According to CHGNet 0.3.0 (machine-learned potential), the (0 0 1) surface plane of rock salt lead telluride [Fm-3m] (film thickness 9.7 Å) has a surface energy of 0.08 J/m².

In the lab, bulk BN (hexagonal, P63/mmc) shows a band gap of 5.95 eV. According to HSE06, the (10-10) surface plane of w-boron nitride (film thickness 13.2 Å) has a calculated band gap of 5.26 eV.

At the AM05 level, the (0 1 0) surface plane of monoclinic LiBO2 (lithium metaborate) [P21/c] (film thickness 10.9 Å) shows an ionization potential of 6.40 eV.

At the PBEsol level, InGa3P2As2 [P1] shows a volume of 22.6 Å³ per atom.

At the PBE level, the (1 0 0) surface plane of monoclinic ordered TiSi0.5Ge1.5 [C2] (film thickness 6.5 Å) shows a work function of 4.24 eV.

According to rSCAN, tetragonal ordered Al0.5In0.5 [P4/mmm] has a calculated band gap of 0.00 eV.

At the PET-OMat-S (machine-learned potential) level, the (0 0 1) surface plane of tetragonal KNa2SbS4 [I-42m] (film thickness 7.8 Å) shows a surface energy of 0.14 J/m².

At the PBE level, a Cl(O) center (next to 1 Al and 2 Nb) in orthorhombic AlNbO4 (aluminum niobate) [Pbcn] (site fraction 1/32) (remark: doubtful: it includes the strain energy of another functional's geometry) shows a substitution energy of 3.90 eV.

According to r²SCAN, a neutral V(Ga) center (next to 1 S and 3 Te) in monoclinic Ga2Te2S [Cc] (40-atom supercell, elemental reference states) (remark: doubtful: it includes the strain energy of another functional's geometry) has a defect formation energy of 2.13 eV.

According to PBEsol, a neutral Se(Te) center in a sheet of ordered GaTe0.5Se0.5 (36-atom supercell) (remark: doubtful) has an ionization potential of 5.55 eV.

According to HSE06@PBE, the (110) surface of diamond cubic Si [Fd-3m] (3.8 Å film, hydrogen-capped) has an electron affinity of 2.65 eV.

According to PBE, a neutral V(Mg) center (site 3 of 4) in trigonal ordered MgSe0.25Te0.75 [P3m1] (biaxial ε_∥ = -1%, (0001) plane in the ordered lattice's basis, cell size 32 atoms, μ_i at pure-element values) (remark: doubtful: it includes the strain energy of another functional's geometry) has a defect formation energy of 4.29 eV.

At the PBEsol level, the (001) surface of Ta2Mo [Fmmm] (13.6 Å film) (remark: doubtful: it includes the strain energy of another functional's geometry) shows a surface energy of 2.76 J/m².

As measured, FeSe (P4/nmm) has a work function of 5.05 eV (on the (001) face, by laser photoemission, on a cleaved crystal). According to LDA, the (11-20) surface plane of NiAs-type iron selenide (film thickness 7.7 Å) has a work function of 5.28 eV.

In the lab, LiInF4 (Pbcn) shows a volume of 11.54 Å³/atom (diffraction). According to rev-vdW-DF2, LiInF4 [Cmmm] has a volume of 12.6 Å³ per atom.

According to PBE, a Si(N) center in wurtzite indium nitride [P63mc] (site fraction 1/18) (remark: doubtful: it includes the strain energy of another functional's geometry) has a substitution energy of 2.81 eV.